First-principles data

Task: estimate the HSE06 result for GaAlSbAs in No. 25.
Answer: calculated band gap Eg 0.82 eV

Measurements on unstrained AgCd2GaS4 (Pmn21) find a band gap of 2.15 eV (300 K).
Q: What does HSE06 give for wurtz-stannite AgCd2GaS4 (-4.5% (001) biaxial strain, out-of-plane dimension fixed)?
A: The calculated band gap Eg is 2.36 eV.

Q: What does PBEsol give for the Sr-Zn-Ga-Pb compound Sr2Zn3Ga4Pb in No. 115 (-0.8% uniaxial deformation along [110])?
A: The calculated band gap Eg is 0.00 eV.

Q: What does HSE06 give for Li2SiWO6 in No. 148 (ordering with R-3 symmetry, 100% of pairs unlike)?
A: The calculated band gap Eg is 4.29 eV.

Q: What does HSE06 give for Sr4Cd5La in P4/mmm?
A: The calculated band gap Eg is 0.00 eV.

Q: What does MVS give for ZrW2CrC4 (zirconium tungsten chromium carbide) in No. 160?
A: The calculated band gap Eg is 0.00 eV.

Q: What does HSE06 give for nickel orthosilicate spinel (remark: doubtful: two programs disagree under PBEsol)?
A: The calculated band gap Eg is 4.61 eV.

Task: estimate the HSE06 result for RbMgIrCl6 (rubidium magnesium iridium chloride) in No. 149.
Answer: calculated band gap Eg 3.90 eV